Calculated properties

## monoclinic Ag2O4SiZn (space group #7)
HSE06 results
computed minimum direct energy gap: 2.34 eV

## Ga3BO6 (space group Pnma)
HSE06 results
computed minimum direct energy gap: 5.01 eV
computed fundamental gap including spin–orbit effects: 4.92 eV

## orthorhombic Se2Th (space group #62)
HSE06 results
computed minimum direct energy gap: 1.23 eV

## beta-NaFeO2-type MgN2Si
r2SCAN+rVV10 results
computed minimum direct energy gap: 5.18 eV
experimental value: MgN2Si (Pna21): smallest direct gap 6.35 eV (film, optical transmittance)

## trigonal As2CaZn2 (space group #164)
r2SCAN results
computed minimum direct energy gap: 0.86 eV

## rock-salt LiCl (space group Fm-3m)
HSE06 results
computed minimum direct energy gap: 7.78 eV
experimental value: band gap 9.5 eV (NaCl structure, approximate value)

## monoclinic Ba2N2O11Ti6 (space group #8)
r2SCANh results
computed minimum direct energy gap: 2.99 eV
computed fundamental gap including spin–orbit effects: 2.94 eV
D_calc: 4.75 g cm⁻³
energy relative to competing phases: 14 meV/atom

## SrBe2N2 (space group I4/mcm)
HSE06 results
computed minimum direct energy gap: 3.18 eV

## monoclinic Bi7F11O5 (space group #5)
HSE06 results
computed minimum direct energy gap: 5.31 eV
computed fundamental gap including spin–orbit effects: 4.70 eV
experimental value: band gap 4.05 eV (UV-vis diffuse reflectance)

## CdZnSi2As4 (space group I-4)
HSE06 results
computed minimum direct energy gap: 1.76 eV

## rhombohedral I2OPa (space group #160)
HSE06 results
computed minimum direct energy gap: 1.85 eV

## Rb2Ba(CO3)2 (space group R-3m)
HSE06 results
computed minimum direct energy gap: 5.35 eV

## tetragonal Mg2N2Zn (space group #139)
HSE06 results
computed minimum direct energy gap: 3.27 eV

## HgZn3S4 (space group Pmn21)
r2SCANh results
computed minimum direct energy gap: 2.39 eV
computed fundamental gap including spin–orbit effects: 2.39 eV
D_calc: 5.20 g cm⁻³
energy relative to competing phases: 14 meV/atom

## monoclinic Be2Te3Zn (space group #9)
HSE06 results
computed minimum direct energy gap: 3.11 eV

## normal spinel In2MgS4
r2SCAN results
computed minimum direct energy gap: 2.20 eV

## rhombohedral Ba2BrSb (space group #166)
HSE06 results
computed minimum direct energy gap: 1.57 eV

## rhombohedral Ga2O6Sr3 (space group #148)
HSE06 results
computed minimum direct energy gap: 4.46 eV

## orthorhombic Cu5RbSe3 (space group #51)
HSE06 results
computed minimum direct energy gap: 0.91 eV

## SnP2Se6 (space group R3)
HSE06 results
computed minimum direct energy gap: 1.36 eV

## CdSiP2 (space group I-42d)
HSE06 results
computed minimum direct energy gap: 2.01 eV
experimental value: smallest direct gap 2.65 eV (chalcopyrite, 293 K, thermoreflectance)

## rhombohedral Nb3O6Zr (space group #148)
HSE06 results
computed minimum direct energy gap: 2.19 eV
computed fundamental gap including spin–orbit effects: 1.93 eV

## monoclinic Ga2Se5 (space group #12)
HSE06 results
computed minimum direct energy gap: 2.13 eV

## Hf2La2O7 pyrochlore
HSE06 results
computed minimum direct energy gap: 5.95 eV
computed fundamental gap including spin–orbit effects: 5.87 eV
D_calc: 7.95 g cm⁻³
energy relative to competing phases: -66 meV/atom
experimental value: density 7.84 g/cm³ (pyrochlore); Hf2La2O7 (Fd-3m): band gap 5.6 eV (film, photoconductivity)